DFT results

compound; space group; theory; remark; result; measured
orthorhombic cesium thallium tin telluride (CsTlSnTe3); #63; DFT (PBE); -; theoretical band gap 0.00 eV; -
Rb2Al2Se3S; C2/c; HSEsol; -; magnetic moment per atom 0.00 μB per atom; -
hexagonal calcium iridium platinum boride (Ca2Ir3Pt6B6); #191; r2SCAN meta-GGA; -; "volumetric mass density 12.79 g/cc; atomisation energy per atom 6.20 eV/atom; DOS at EF 0.26 per eV per atom"; -
double perovskite La2MgRhO6; -; r2SCAN meta-GGA; -; heat of formation -2.79 eV/atom; -
tetragonal platinum hafnium telluride (PtHfTe); #129; r2SCAN meta-GGA; -; volume 21.4 Å^3/atom; -
monoclinic sodium chromium chloride (NaCrCl3); #9; r²SCAN+rVV10; -; "volumetric mass density 2.73 g/cc; signed distance to the hull of all other phases (positive above) 30 meV/atom; atomisation energy per atom 3.46 eV/atom"; -
rhombohedral NaBeSiF7; #146; r2SCAN meta-GGA; -; heat of formation -3.24 eV/atom; -
tetragonal TcP2O7; #122; r2SCAN meta-GGA; -; theoretical Eg^dir 1.22 eV; -
tetragonal rubidium tetrafluoroborate (RbBF4); #141; HSE06 hybrid DFT; -; theoretical band gap 10.23 eV; -
tetragonal MnFeNi2 intermetallic; #123; r2SCAN meta-GGA; -; "volumetric mass density 8.04 g/cc; signed distance to the hull of all other phases (positive above) 60 meV/atom; atomisation energy per atom 4.44 eV/atom; DOS at EF 0.70 per eV per atom"; -
URh2Be2; P4/nmm; r2SCAN meta-GGA; -; "largest atomic magnetic moment 2.15 μ_B; μ_0M_s 0.00 T; absolute DOS spin polarization at EF 0.0 %; energy advantage of parallel spin alignment over the best alternative arrangement -11 meV per magnetic atom"; -
Ta2O3Cl3; P4/mmm; r2SCAN meta-GGA; -; volume 30.1 Å^3/atom; -
cubic Co2RhSn intermetallic; #216; r2SCAN meta-GGA; -; "largest atomic magnetic moment 1.91 μ_B; μ_0M_s 0.73 T; absolute DOS spin polarization at EF 49 %; energy advantage of parallel spin alignment over the best alternative arrangement 72 meV per magnetic atom"; -
orthorhombic barium copper scandium selenide (BaCuScSe3); #63; r²SCAN+rVV10; -; magnetic moment per atom 0.00 μB per atom; -
CeU2O6; C2/c; r²SCAN+U; -; "volumetric mass density 9.67 g/cc; signed distance to the hull of all other phases (positive above) 11 meV/atom; DOS at EF 0.36 per eV per atom"; -
monoclinic sodium hexachloroniobate (NaNbCl6); #5; r²SCAN+rVV10; -; magnetic moment per atom 0.00 μB per atom; -
monoclinic holmium manganese sulfide (Ho4MnS7); #8; r2SCAN meta-GGA; -; heat of formation -2.16 eV/atom; -
tetragonal Sr4PS2Cl; #139; r2SCAN meta-GGA; -; volume 28.4 Å^3/atom; -
chalcopyrite cadmium silicon arsenide; -; DFT (PBE); -; volume 24.7 Å^3/atom; -
Na4Mn3CdAs4; P-42m; r2SCAN meta-GGA; the magnetic order is undecided; magnetic moment per atom 0.00 μB per atom; -
Ba2LuUO6; Fm-3m; r2SCAN meta-GGA; -; magnetic moment per atom 0.00 μB per atom; -
tetragonal Mn5Fe2O4S4; #119; r2SCAN meta-GGA; -; "volumetric mass density 4.04 g/cc; signed distance to the hull of all other phases (positive above) 162 meV/atom; atomisation energy per atom 4.51 eV/atom"; -
hexagonal zirconium manganese phosphide (ZrMnP); #189; DFT (PBE); -; magnetic moment per atom 0.11 μB per atom; ZrMnP (orthorhombic TiNiSi-type, Pnma): saturation moment per atom = 0.6 μB (2 K, magnetometry)
tetragonal strontium copper oxide (SrCuO2); #131; r²SCAN+rVV10; -; volume 13.4 Å^3/atom; -